Simulation summary

trigonal CuSnAl₂S₅ in P3m1, #156, under an applied pressure of 2 GPa by DFT (LDA) -> density of states N(E) averaged over approximately EF ± 0.2 eV 0.321 states/eV per atom
TaPF in P3m1 by PBE+D3(BJ) -> density of states N(E) averaged over approximately EF ± 0.2 eV 0.633 states/eV per atom, average vF 3.812 10⁵ m/s
γ-lanthanum metal by DFT-PBEsol -> density of states N(E) averaged over approximately EF ± 0.2 eV 2.809 states/eV per atom, average vF 3.090 10⁵ m/s
orthorhombic ZrTiGe₂ in Amm2, #38 by SCAN -> density of states N(E) averaged over approximately EF ± 0.2 eV 0.397 states/eV per atom
orthorhombic TiNbVN₃ in Imm2, #44, [100]–[001] shear strain: +3.38% by SCAN -> density of states N(E) averaged over approximately EF ± 0.2 eV 0.516 states/eV per atom
tetragonal SrSnGe₂ in P4/mmm, #123, under an applied pressure of 0.5 GPa by DFT (LDA) (remark: doubtful) -> density of states N(E) averaged over approximately EF ± 0.2 eV 0.512 states/eV per atom, average vF 5.506 10⁵ m/s
orthorhombic CuInSn₂O₆ in Amm2, #38 by DFT-PBEsol -> density of states N(E) averaged over approximately EF ± 0.2 eV 0.317 states/eV per atom, spin polarization near the Fermi level -70.90 %, largest atomic spin magnetic moment 0.129 μB
trigonal Fe₃Co₂Pt in P3̄m1, #164 by DFT-PBEsol -> density of states N(E) averaged over approximately EF ± 0.2 eV 1.058 states/eV per atom, spin polarization near the Fermi level -72.70 %, largest atomic spin magnetic moment 2.736 μB
cubic PrYAl₄ in F4̄3m, #216, under biaxial strain of +2% in the (001) plane by DFT-PBE (remark: doubtful: the cells may be in different spin or electronic states, so their differences needn't come from the stated change) -> density of states N(E) averaged over approximately EF ± 0.2 eV 1.706 states/eV per atom, spin polarization near the Fermi level 60.92 %, largest atomic spin magnetic moment 2.054 μB, strain energy per atom 6.428 meV atom⁻¹
orthorhombic HfPtSi₂ in Pmc2₁, #26, under biaxial strain of -3.6% in the (010) plane by DFT-r2SCAN -> density of states N(E) averaged over approximately EF ± 0.2 eV 0.429 states/eV per atom, strain energy per atom 22.64 meV atom⁻¹, half-trace of the in-plane stress tensor (compression negative) -6.391 GPa
orthorhombic TiMoSi₂ in Pmc2₁, #26, under biaxial strain of +1.5% in the (100) plane by optB88-vdW -> density of states N(E) averaged over approximately EF ± 0.2 eV 0.839 states/eV per atom
hexagonal PdSe (palladium monoselenide) in P6₃/mmc, #194 by DFT-PBEsol -> density of states N(E) averaged over approximately EF ± 0.2 eV 0.461 states/eV per atom, average vF 4.947 10⁵ m/s
ZnAl₂S₄ (zinc aluminum sulfide), 2D sheet by PW91 -> density of states N(E) averaged over approximately EF ± 0.2 eV 0.157 states/eV per atom
rhombohedral Zr₃CN in R3̄, #148 by WC -> density of states N(E) averaged over approximately EF ± 0.2 eV 0.730 states/eV per atom
tetragonal TiAl₂ in I4/mmm, #139 by WC -> density of states N(E) averaged over approximately EF ± 0.2 eV 0.514 states/eV per atom, average vF 4.457 10⁵ m/s
orthorhombic PdSn, under biaxial strain of -0.5% in the (010) plane by LAK -> density of states N(E) averaged over approximately EF ± 0.2 eV 0.216 states/eV per atom
trigonal TiVCl₆ in P3̄1m, #162, under uniaxial strain of +1.6% in the [0001] direction, other dimensions fixed by vdW-DF-cx -> density of states N(E) averaged over approximately EF ± 0.2 eV 0.641 states/eV per atom, spin polarization near the Fermi level 67.61 %, largest atomic spin magnetic moment 1.898 μB
orthorhombic Ni₂VSi in Pmm2, #25 by DFT-r2SCAN -> density of states N(E) averaged over approximately EF ± 0.2 eV 0.691 states/eV per atom, average vF 2.841 10⁵ m/s
orthorhombic HAuO₂ in Pmn2₁, #31, under an applied pressure of 10 GPa by DFT-r2SCAN -> density of states N(E) averaged over approximately EF ± 0.2 eV 0.356 states/eV per atom
tetragonal PtNiSi₂ in P4mm, #99, uniaxial strain ∥ [100]: +2% by rev-vdW-DF2 -> density of states N(E) averaged over approximately EF ± 0.2 eV 0.271 states/eV per atom, average vF 5.560 10⁵ m/s, strain energy per atom 1.340 meV atom⁻¹, uniaxial stress (tension positive) 1.526 GPa
orthorhombic WVSi₂ in Pmm2, #25, (010) biaxial strain, ε∥ = +3.6%, ε⊥ = 0 by DFT-PBE -> density of states N(E) averaged over approximately EF ± 0.2 eV 0.664 states/eV per atom, average vF 3.245 10⁵ m/s, strain energy per atom 37.37 meV atom⁻¹, half-trace of the in-plane stress tensor (compression negative) 10.98 GPa
trigonal AgAuO₂ in P3̄m1, #164 by DFT-r2SCAN -> density of states N(E) averaged over approximately EF ± 0.2 eV 0.576 states/eV per atom, average vF 2.667 10⁵ m/s
FeGa2S4, sheet by DFT-PBEsol (remark: not the ground state) -> density of states N(E) averaged over approximately EF ± 0.2 eV 0.612 states/eV per atom, spin polarization near the Fermi level -42.32 %, largest atomic spin magnetic moment 3.091 μB
face-centered cubic palladium, under biaxial strain of +1% in the (001) plane by DFT-PBEsol -> density of states N(E) averaged over approximately EF ± 0.2 eV 2.118 states/eV per atom, average vF 2.971 10⁵ m/s, strain energy per atom 1.327 meV atom⁻¹, half-trace of the in-plane stress tensor (compression negative) 1.405 GPa
tetragonal Pb₂SnHgTe₄ in P4/mmm, #123, under biaxial strain of +4.5% in the (110) plane by DFT-PBEsol -> density of states N(E) averaged over approximately EF ± 0.2 eV 0.341 states/eV per atom, strain energy per atom 36.92 meV atom⁻¹, half-trace of the in-plane stress tensor (compression negative) 3.494 GPa
tetragonal CoNiTaSi in P4mm, #99 by DFT-PBE -> density of states N(E) averaged over approximately EF ± 0.2 eV 0.676 states/eV per atom, average vF 2.417 10⁵ m/s
rock-salt hafnium(IV) carbide in Fm3̄m, #225 by MS2 -> density of states N(E) averaged over approximately EF ± 0.2 eV 0.133 states/eV per atom, Voigt–Reuss–Hill shear modulus 199.4 GPa, modulus of elasticity (Hill average) 475.2 GPa, second-order elastic constant C11 559.1 GPa, second-order elastic constant C12 106.0 GPa, second-order elastic constant C44 183.1 GPa [experimental value: shear modulus = 186 GPa (average shear modulus), Young's modulus = 464 GPa, C11 = 500 GPa, C12 = 114 GPa (B1 NaCl, 298 K), C44 = 180 GPa (B1 NaCl, 298 K)]
trigonal TiHfN₂ in P3m1, #156, in the unit cell of TiMoN₂ by DFT-PBE -> density of states N(E) averaged over approximately EF ± 0.2 eV 0.853 states/eV per atom, average vF 2.785 10⁵ m/s
monoclinic VMo₂GeSi₅ in Cm, #8 by DFT (LDA) -> density of states N(E) averaged over approximately EF ± 0.2 eV 0.347 states/eV per atom
Co5PdNi in Cm by DFT-PBE -> density of states N(E) averaged over approximately EF ± 0.2 eV 1.129 states/eV per atom, spin polarization near the Fermi level -73.75 %, largest atomic spin magnetic moment 1.780 μB
hexagonal NbMoN₂ in P6̄m2, #187, in the unit cell of HfMoN₂ by DFT-r2SCAN -> density of states N(E) averaged over approximately EF ± 0.2 eV 0.491 states/eV per atom, average vF 3.751 10⁵ m/s
PbSTe, 2D sheet, in the unit cell of SnSTe by RPBE -> density of states N(E) averaged over approximately EF ± 0.2 eV 1.149 states/eV per atom